DFT results

formula  symmetry  case  functional  remark  result  experiment
BeZn2S3  P3m1  +1% biaxial strain in the (10-10) plane  GLLB-SC  -  conduction-band effective mass 0.24 m_0  -
CsCl-type RuTi  -  under 9 GPa pressure  DFT-PBE  without LO-TO splitting  top zone-centre optical mode 239 cm⁻¹  -
wurtzite ZnO  -  under 2 GPa pressure  DFT-PBEsol  -  computed E_gap 0.74 eV  ZnO (P63mc) at ambient pressure: band gap 3.34 eV
ordered AlAs0.75P0.25  P-43m, cubic  -  PET-OMAD-S (machine-learned potential)  -  bulk modulus 71 GPa  -
Al6La  Pm-3m, cubic  -  MACE-MPA-0 (machine-learned potential)  without LO-TO splitting  top zone-centre optical mode 466 cm⁻¹  -
PdLi  P-6m2, hexagonal  -  DFT-PBEsol  -  volume 13.5 Å³ per atom  volume 13.76 Å³/atom (diffraction)
LiBGeO4  I-4, tetragonal  under 1.5 GPa pressure  HSE06@PBE  -  computed E_gap 6.75 eV  -
TaHfC2  P4/mmm, tetragonal  -  revPBE  -  computed E_gap 0.00 eV  -
PbS  P63/mmc  -  DFT (LDA)  -  formation energy per atom -0.57 eV/atom  PbS (Fm-3m): formation enthalpy -98.6 kJ/mol (298 K)
ordered In0.5Al0.5N  R-3m, rhombohedral  -  DFT-PBEsol  -  bulk modulus 214 GPa  -
antifluorite Li2O  -  under 4 GPa pressure  GW (G0W0 from PBE)  -  computed minimum vertical band gap 8.284 eV  -
delafossite CoPtO2  -  (0001)-plane biaxial strain: +1.5%  DFT-PBEsol  -  lattice parameter along the a axis 2.853 Å; unit-cell edge length c 17.56 Å; mass density 11.51 g/cm³; mean nearest-neighbour distance 1.919 Å; shortest Pt–neighbor distance in the first coordination shell 1.982 Å; longest Pt bond length in the first coordination shell 1.982 Å  unstrained CoPtO2 (delafossite, R-3m): a = 2.82, c = 17.8 Å